{"compound": "Ni-Pd-Sn compound Ni₃Pd₃Sn₂", "space_group": "Pmm2, no. 25", "method": "DFT (r2SCAN)", "mean density of states in a window of roughly ±0.2 eV centred on EF [states/eV per atom]": 0.510}
{"compound": "Co", "space_group": "Fm-3m", "method": "DFT (PBEsol)", "K0 [GPa]": 237, "measured": "bulk modulus 182 GPa (300 K)"}
{"compound": "Nb-W-Mo compound NbW₂Mo", "space_group": "Pmmm, no. 47", "system": "-1% biaxial strain in the (001) plane", "method": "DFT (PBE)", "remark": "doubtful", "strain energy [meV atom⁻¹]": 4.472}
{"compound": "ZrTi₃O₈ (zirconium titanium oxide)", "space_group": "P2, no. 3", "system": "at 15 GPa", "method": "DFT (r2SCAN)", "lowest ω_opt(Γ) (< 0 if imaginary) [cm-1]": 23.58}
{"compound": "GeSe", "system": "sheet, +2% biaxial strain in its plane", "method": "HSEsol", "calculated bandgap energy [eV]": 1.4}
{"compound": "Se", "space_group": "P3₁21, no. 152", "system": "+1% uniaxial strain along [0001]", "method": "PBE+D3(BJ)", "cell parameter a [Å]": 4.018, "lattice parameter c [Å]": 5.185, "density ρ [g/cm³]": 5.428, "mean NN distance [Å]": 2.450, "shortest Se nearest-neighbour distance [Å]": 2.450, "longest Se–neighbour distance in the first coordination sphere [Å]": 2.450, "measured": "unstrained Se (gray (metallic), hexagonal, P3121): density 4.81 g/cm³ (293 K); unstrained Se (trigonal (A8), P3121): a = 4.364, c = 4.959 Å"}
{"compound": "CaCu5-type LaCo₅", "space_group": "P6/mmm, no. 191", "method": "DFT (PBE)", "mean atomic volume [Å³/atom]": 14, "measured": "volume 14.96 Å³/atom (diffraction)"}
{"compound": "wurtzite CdSe", "method": "GW (G0W0@PBEsol)", "calculated bandgap energy [eV]": 1.3, "measured": "band gap 1.73 eV (wurtzite, at Γ)"}
{"compound": "Ti-W compound TiW", "space_group": "Cmmm, no. 65", "method": "EAM (force field)", "mean atomic volume [Å³/atom]": 17}
{"compound": "WRe₃O₁₂ (tungsten rhenium oxide)", "space_group": "Pmm2, no. 25", "system": "+1.6% uniaxial strain along [100]", "method": "DFT-LDA", "remark": "doubtful", "mean density of states in a window of roughly ±0.4 eV centred on EF [states/eV per atom]": 0.360}
{"compound": "In₂Ga₃AlN₆ (indium gallium aluminum nitride)", "space_group": "Pm, no. 6", "system": "-1.5% biaxial strain in the (001) plane", "method": "GFN1-xTB (tight binding)", "mean atomic volume [Å³/atom]": 14}
{"compound": "Ga2AlN3", "space_group": "I-4m2", "method": "DFT-LDA", "calculated smallest direct gap [eV]": 2.582, "measured": "Ga2AlN3 (alloy, P63mc): band gap 4.09 eV (film, photoluminescence peak)"}
{"compound": "InScN2", "space_group": "P3m1", "system": "+2% uniaxial strain along [1-100]", "method": "DFT (PBEsol)", "strain energy [meV atom⁻¹]": 2.417, "uniaxial tensile stress (negative in compression) [GPa]": 2.692}
{"compound": "Na-Li-Ga compound NaLiGa₈", "space_group": "C2/m, no. 12", "method": "DFT (PBEsol)", "mean atomic volume [Å³/atom]": 19}
{"compound": "Cu₃PS₄", "space_group": "Pm, no. 6", "method": "PET-OMAD-S (machine-learned potential)", "lowest ω_opt(Γ) (< 0 if imaginary) [cm-1]": 53.86}
{"compound": "LiV₂O₄ (lithium vanadium oxide)", "space_group": "P2₁/m, no. 11", "system": "-4.5% uniaxial strain along [001]", "method": "SevenNet-l3i5 (machine-learned potential)", "mean atomic volume [Å³/atom]": 11, "measured": "unstrained LiV2O4 (Fd-3m): volume 10.00 Å³/atom (295 K, diffraction)"}
{"compound": "HfZrTiTe₆ (hafnium zirconium titanium telluride)", "space_group": "R3, no. 146", "method": "rSCAN", "mean density of states in a window of roughly ±0.2 eV centred on EF [states/eV per atom]": 0.335}
{"compound": "HfSiO₄", "space_group": "P6̄m2, no. 187", "method": "LAK", "CBM effective mass [mₑ]": 0.64}
{"compound": "NaYGe₂O₆", "space_group": "P4/mmm, no. 123", "system": "at 4 GPa", "method": "PET-OMAD-S (machine-learned potential)", "mean atomic volume [Å³/atom]": 10}
{"compound": "Pb2AlNbO6", "space_group": "P4/mmm", "system": "+1% biaxial strain in the (001) plane", "method": "DFT (PBE)", "mean atomic volume [Å³/atom]": 13}
{"compound": "Ta₂O₅ (tantalum oxide)", "space_group": "Cmmm, no. 65", "system": "+1.2% biaxial strain in the (010) plane", "method": "PBE0@PBE", "calculated smallest direct gap [eV]": 5.030, "measured": "unstrained Ta2O5 (Amm2): band gap 4.0 eV (powder, diffuse reflectance)"}
{"compound": "Zn2SSe", "space_group": "P3m1", "system": "+2% biaxial strain in the (0001) plane", "method": "SevenNet-0 (machine-learned potential)", "mean atomic volume [Å³/atom]": 22}
{"compound": "Y₂Al₃BN₆", "space_group": "P3m1, no. 156", "system": "on the lattice of Sc2Al3BN6", "method": "DFT (PBE)", "calculated smallest direct gap [eV]": 1.817}
{"compound": "GaInAl₂N₄ (gallium indium aluminum nitride)", "space_group": "P4/mmm, no. 123", "method": "DFT (PBEsol)", "calculated bandgap energy [eV]": 1.1}